Experimentally, unstrained Mg2SiO4 (Pnma) has a volume of 10.37 Å³/atom (diffraction). Calculations on Mg2SiO4 (magnesium orthosilicate) in P-3m1 (+3% biaxial strain in the (0001) plane) with rigid-ion Morse (force field) yield a volume of 11.3 Å³ per atom. With optB88-vdW, we obtain for HfSeTe in P3m1 (+1% biaxial strain in the (0001) plane) a volume of 29.0 Å³ per atom. Calculations on Sc2HfAlC in P4/mmm with r2SCAN+SOC yield a volume of 17.9 Å³ per atom. In the lab, CaCO3 (R-3c) shows a volume of 12.14 Å³/atom (diffraction). With SevenNet-0+D3(BJ) (machine-learned potential), we obtain for calcite CaCO3 in R-3c a volume of 12.4 Å³ per atom. With PET-MAD-S 1.6+D3(BJ) (machine-learned potential), we obtain for LaAt3 in Cmcm a volume of 41.4 Å³ per atom. Calculations on CaAg2SiSTe3 in Cm with BEEF-vdW yield a volume of 31.0 Å³ per atom. In experiments on unstrained AlSb (F-43m), the volume is 28.86 Å³/atom (diffraction). With DFT (LDA), we obtain for wurtzite aluminum antimonide (-0.75% biaxial strain in the (0001) plane) a volume of 28.1 Å³ per atom. Calculations on NaLi2VO4 in I-42m with DFT-r2SCAN yield a volume of 11.3 Å³ per atom. With DFT-PBEsol, we obtain for Co2FeCu7 in Pm a volume of 11.1 Å³ per atom. Calculations on SrBaSSe in R3m with optB88-vdW yield a volume of 31.6 Å³ per atom. In experiments on Cu2ZnSnSe4 (I-42m), the volume is 22.93 Å³/atom (diffraction). With DFT-r2SCAN, we obtain for stannite CZTSe a volume of 23.1 Å³ per atom. Calculations on GeSi3 in P-6m2 with DFT-r2SCAN yield a volume of 20.7 Å³ per atom. Calculations on CoCrO3 in R-3 with DFT-r2SCAN (remark: doubtful) yield a volume of 9.3 Å³ per atom. With SevenNet-l3i5 (machine-learned potential), we obtain for Au2Ni3AgIn2 in C222 a volume of 16.2 Å³ per atom. Calculations on K2AuH5 in I4mm with DFT-r2SCAN yield a volume of 17.2 Å³ per atom. With r2SCAN+rVV10, we obtain for SnZnSe2 in P6_3mc a volume of 27.4 Å³ per atom.